## ZnPdSc2 in P4/mmm
DFT-HSE06 results
DOS within ~0.4 eV of EF: 0.514 states/eV per atom

## Sn3Zn4GeN8 in P1
DFT-HSE06 results
ρ_calc: 6.446 g/cm³
average distance from each atom to its closest neighbor: 1.987 angstrom
cell length a: 5.390 angstrom
lattice parameter b: 5.749 angstrom
c-axis lattice parameter: 6.670 angstrom
mean Ge–neighbor distance (4 nearest neighbors): 1.876 angstrom

## Li5NaH4At2 in C222
DFT-r2SCAN results
mean Li–neighbor distance (2 nearest neighbors): 2.130 angstrom

## Al4NAsSb2 in R3m
DFT-PBEsol results
remark: without LO-TO splitting
maximum zone-center phonon frequency (no LO-TO splitting): 683 1/cm

## PtGdMgGe2 in I-4m2
DFT-PBEsol results
ΔEf: -0.81 eV per atom

## Al6PAs4Sb in P3m1, on the lattice of Ga6PAs4Sb
GFN1-xTB (tight binding) results
lowest Γ-point phonon frequency excluding acoustic modes (imaginary reported as negative): 29.90 1/cm

## rubidium bisulfide in Cmcm, under 4.5 GPa
M06-SX results
computed band gap Eg: 4.34 eV

## Ni2PdWGe2 in P4mm
DFT-PBEsol results
DOS within ~0.2 eV of EF: 0.772 states/eV per atom
Voigt–Reuss–Hill shear modulus: 59.80 GPa
aggregate Young's modulus Y (VRH): 163.7 GPa
second-order elastic constant C11: 251.1 GPa
second-order elastic constant C12: 180.4 GPa
second-order elastic constant C13: 175.1 GPa

## hexagonal titanium diboride, [11-20] axis strained uniaxially by -0.75%
DFT-r2SCAN results
remark: without LO-TO splitting
maximum zone-center phonon frequency (no LO-TO splitting): 917 1/cm

## Sn2SiGeSe6 in R3
DFT (LDA) results
cell volume per atom: 23.6 Å3/atom

## Zn4Be2S2Te3Se in C2
PET-MAD-S 1.6 (machine-learned potential) results
cell volume per atom: 22.4 Å3/atom

## SnSSe in I4_1md, [110] axis strained uniaxially by +1%
mBJ results
computed band gap Eg: 1.37 eV
experimental value: SnSSe (alloy, P-3m1): band gap = 1.59 eV (nanostructure, diffuse reflectance)

## Ga2ZnCo6V3 in Immm
DFT-r2SCAN results
ΔEf: -0.27 eV per atom

## Sc4Al3 in P6/mmm
DFT-HSE06 results
cell volume per atom: 20.4 Å3/atom

## Mg3Te2Cl2 in I2_13
DFT-r2SCAN results
lowest Γ-point phonon frequency excluding acoustic modes (imaginary reported as negative): 35.87 1/cm
average electronic part of the relative permittivity: 4.847
n∞ (orientational average): 2.202
extraordinary minus ordinary refractive index: 0.000

## CuAlTe2 in R3m, +3% uniaxial strain along [1-100]
PET-OMAD-S (machine-learned potential) results
lowest Γ-point phonon frequency excluding acoustic modes (imaginary reported as negative): 36.72 1/cm